Computed values

Compound & Symmetry & System & experimental value & Method & Volume per atom [Å^3/atom] \\
\hline
LiBiHfTiO$_{6}$ & F$\bar{4}$3m, cubic & - & - & r2SCAN & 12.4 \\
CaV$_{4}$Ag$_{3}$O$_{12}$ & Im$\bar{3}$, cubic & - & - & PBE+U & 10.9 \\
TiMoGeSi3 & C2 & - & - & PET-MAD-S 1.6 (machine-learned potential) & 13.9 \\
Ti$_{5}$Nb$_{2}$NiSi$_{8}$ & Pm, monoclinic & - & - & PET-OMat-S (machine-learned potential) & 14.9 \\
PtPb & P63/mmc & - & volume = 21.49 Å³/atom (diffraction) & PBEsol & 21.9 \\
SnSi2O6 & C222 & - & - & rigid-ion Morse (force field) & 16.8 \\
Ti2CN & R-3m & +3% biaxial strain in the (0001) plane & - & PBEsol & 10.0 \\
AlBN$_{2}$ & P3m1, trigonal & at 4 GPa & - & AM05 & 8.1 \\
Cu$_{6}$SbAsSe$_{8}$ & Amm2, orthorhombic & -0.75% biaxial strain in the (001) plane & - & PET-OMat-S (machine-learned potential) & 22.6 \\
CdSnSeTe & P4/mmm, tetragonal & - & - & vdW-DF-cx & 27.2 \\
ordered In$_{0.5}$Al$_{0.5}$P & Pmc2$_{1}$, orthorhombic & - & - & PET-OMAD-S+D3(BJ) (machine-learned potential) & 22.2 \\
Ti4AlSi3 & Pm & -1.6% biaxial strain in the (010) plane & - & r2SCAN & 15.0 \\
LaBiAl$_{2}$O$_{6}$ & R32, rhombohedral & - & - & PET-OMAD-S (machine-learned potential) & 10.9 \\
wurtzite BeO & - & +2.4% biaxial strain in the (0001) plane & unstrained BeO (P63mc): volume = 6.90 Å³/atom (diffraction) & PBE & 7.3 \\
RuCoPtSi$_{6}$ & Imm2, orthorhombic & - & - & PBE & 14.7 \\
Ta2VOs & Fm-3m & - & - & PET-OMat-S (machine-learned potential) & 15.9 \\